wolframite NiWO4, biaxially strained by -0.75% in the (001) plane by mBJ → maximum atom-resolved spin moment 1.791 μ_B; vs measured: NiWO4 (P2/c): ordered moment = 2.25 μB (for Ni, by neutron diffraction, on a single crystal)
Ba2NiSe3O9 (P-1, No. 2) by r2SCAN meta-GGA → maximum atom-resolved spin moment 1.690 μ_B
Pb2FeTaO6 (Fm-3m, No. 225) by vdW-DF-C09 → maximum atom-resolved spin moment 3.967 μ_B; vs measured: Pb2FeTaO6 (alloy, R3m): ordered moment = 3.08 μB (for Fe, 10 K, neutron powder diffraction)
MnBr2, atomically thin sheet by HSE06 hybrid DFT → maximum atom-resolved spin moment 4.574 μ_B
BaCoAgIn2 (I4mm, No. 107) by LAK (remark: doubtful) → maximum atom-resolved spin moment 1.899 μ_B
K2NaFeF6 (Fm-3m), on the lattice of Rb2NaFeF6 by r2SCAN meta-GGA → maximum atom-resolved spin moment 4.239 μ_B
CrRuO3 (R3c, No. 161) by SCAN (remark: not the ground state) → maximum atom-resolved spin moment 2.474 μ_B
TlMnTiO4 (Pnma) by r2SCAN meta-GGA → maximum atom-resolved spin moment 3.710 μ_B
NiI3O9 (P3, No. 143) by PBE+U → maximum atom-resolved spin moment 2.150 μ_B
MnSe2 (Pa-3, No. 205) by HSE03 (remark: not the ground state) → maximum atom-resolved spin moment 1.151 μ_B; vs measured: MnSe2 (pyrite, Pa-3): ordered moment = 5 μB (for Mn)
NiBi2S2Te2, atomically thin sheet by DFT (PBE) → maximum atom-resolved spin moment 1.065 μ_B
LiPCrO4 (Pnma, No. 62) by r2SCAN meta-GGA → maximum atom-resolved spin moment 3.730 μ_B